filled skutterudite Ru<sub>4</sub>LaP<sub>12</sub> by LAK -> E<sub>f</sub> -0.67 eV atom⁻¹
Cr<sub>3</sub>B<sub>4</sub> [Immm, #71] by vdW-DF2 -> spin moment of chromium 0.00 μ_B
orthorhombic chrome carbide by rVV10 -> length of lattice vector a 5.517 Å, unit-cell parameter b 2.805 Å, c 11.530 Å; vs measured: a = 5.54, b = 2.833, c = 11.494 Å (diffraction, on the paper's own axes)
tetragonal sodium thiophosphate [P-42<sub>1</sub>c, #114] by B3LYP -> length of lattice vector a 7.077 Å, c 7.234 Å; vs measured: a = 6.952, c = 7.076 Å (tetragonal)
monoclinic tungsten dioxide by LDA -> E<sub>f</sub> -2.31 eV atom⁻¹; vs measured: formation enthalpy = -137 kcal/mol
A15 Mo3Si [Pm-3n] by rVV10 -> polycrystalline shear modulus G 128 GPa, polycrystalline Young's modulus E 325 GPa, effective isotropic Poisson ratio 0.276, elastic stiffness coefficient c<sub>11</sub> 457 GPa, elastic stiffness coefficient c<sub>12</sub> 134 GPa, elastic stiffness coefficient c<sub>13</sub> 134 GPa; vs measured: Young's modulus = 294.2 GPa (293 K), C11 = 505 GPa (single crystal, nanoindentation)
RbTi2(PO4)3 [R-3c] by PBE -> length of lattice vector a 8.440 Å, c 23.795 Å; vs measured: a = 8.29, c = 23.53 Å (295 K, diffraction)
cubic sodium chlorate by PBE -> optical permittivity ε<sub>opt</sub> 2.33; vs measured: electronic permittivity = 2.26 (square of refractive index, labelled sodium D line)
vacancy-ordered double perovskite cesium hexaiodotellurate, on the r2SCAN+rVV10 structure by B3LYP -> calculated direct gap E<sub>g</sub>^dir 2.52 eV
alpha-lithium nitride by r2SCAN+D4 -> volume per atom 10.8 Å3/atom; vs measured: volume = 11.36 Å³/atom (diffraction)
orthorhombic lanthanum indate by HSE06 -> volume per atom 14.0 Å3/atom; vs measured: volume = 13.97 Å³/atom (295 K, diffraction)
HgTe [F-43m] by BEEF-vdW -> bulk modulus B<sub>0</sub> 29 GPa; vs measured: bulk modulus = 43 GPa (zincblende)
tetragonal bismuth oxide bromide [P4/nmm, #129] by HSE06 (remark: without LO-TO splitting) -> highest phonon wavenumber at q = 0 (without LO–TO splitting) 499 1/cm
orthorhombic BaI2 [Pnma] by r2SCAN-L -> volume per atom 42.7 Å3/atom; vs measured: volume = 42.18 Å³/atom (diffraction)
chalcopyrite CdGeP2 [I-42d], on the r2SCAN structure by G0W0 and the Wannier-Mott model, for the lowest exciton, which may be dark or indirect (remark: with the binding by the Wannier–Mott model) -> calculated E<sub>g</sub>^opt 1.64 eV; vs measured: band gap = 1.72 eV
zirconium silicon sulfide [P4/nmm, #129] by r2SCANh -> polycrystalline shear modulus G 100 GPa, polycrystalline Young's modulus E 242 GPa, effective isotropic Poisson ratio 0.209, elastic stiffness coefficient c<sub>11</sub> 282 GPa, elastic stiffness coefficient c<sub>12</sub> 70.6 GPa, elastic stiffness coefficient c<sub>13</sub> 80.1 GPa
O'3-sodium nickelate [C2/m, #12] by r2SCAN+U -> length of lattice vector a 5.338 Å, unit-cell parameter b 2.831 Å, c 5.572 Å, unit-cell angle β 110.92 °; vs measured: a = 5.319, b = 2.845, c = 5.583 Å (Rietveld refinement of powder X-ray and neutron diffraction, on the paper's own axes)
rock-salt PbSe [Fm-3m] by r2SCAN -> length of lattice vector a 6.177 Å; vs measured: a = 6.127 Å (NaCl type, 300 K)
GaZr<sub>2</sub> [I4/mcm, #140] by SCAN -> volume per atom 20.2 Å3/atom; vs measured: volume = 20.39 Å³/atom (diffraction)
monticellite (calcium magnesium orthosilicate) [Pnma, #62] by PBE+D3 -> length of lattice vector a 11.083 Å, unit-cell parameter b 6.373 Å, c 4.831 Å; vs measured: a = 11.105, b = 6.381, c = 4.821 Å (diffraction, on the paper's own axes)
enargite-type copper thiophosphate, on the r2SCAN structure by B3LYP -> calculated direct gap E<sub>g</sub>^dir 2.66 eV
EuLiPSe<sub>4</sub> [Ama2, #40] by BLYP (remark: it relaxed far from the starting structure) -> calculated bandgap 0.22 eV; vs measured: band gap = 2.0 eV
cubic Laves phase lanthanum dialuminide by r2SCAN+rVV10 -> volume per atom 22.2 Å3/atom
half-Heusler SnPtMn [F-43m, #216] by PBE -> volume per atom 20.0 Å3/atom; vs measured: volume = 20.48 Å³/atom (diffraction)
rocksalt lanthanum nitride by PET-OMATPES (a learned potential that was trained on r2SCAN), at its own relaxed structure and not DFT's -> volume per atom 18.6 Å3/atom; vs measured: volume = 18.62 Å³/atom (diffraction)
alpha-strontium metasilicate [C2/c, #15] by r2SCAN -> volume per atom 14.8 Å3/atom; vs measured: volume = 14.92 Å³/atom (293 K, diffraction)
vanadium aluminum carbide MAX phase by PBEsol -> polycrystalline shear modulus G 142 GPa, polycrystalline Young's modulus E 338 GPa, effective isotropic Poisson ratio 0.194, elastic stiffness coefficient c<sub>11</sub> 361 GPa, elastic stiffness coefficient c<sub>12</sub> 78.5 GPa, elastic stiffness coefficient c<sub>13</sub> 109 GPa; vs measured: shear modulus = 116 GPa, Young's modulus = 277 GPa (polycrystal, sound velocity), Poisson's ratio = 0.2 (211 MAX phase)
zincblende indium(III) arsenide by r2SCAN -> volume per atom 28.5 Å3/atom; vs measured: volume = 27.79 Å³/atom (diffraction)
titanium tin carbide MAX phase by revPBE -> E<sub>f</sub> -0.70 eV atom⁻¹
xenotime ytterbium orthophosphate by revPBE+D3 -> net magnetization 0.17 μB/atom
hematite (iron(III) oxide) by r2SCAN0 -> bulk modulus B<sub>0</sub> 238 GPa; vs measured: bulk modulus = 231 GPa (powder, X-ray diffraction under hydrostatic compression below 30 kbar)
kalininite (zinc thiochromite) by BEEF-vdW -> net magnetization 0.86 μB/atom; vs measured: saturation moment per atom = 0.8571 μB (single crystal, in a saturating field, 1.5 K, pulsed-field magnetisation)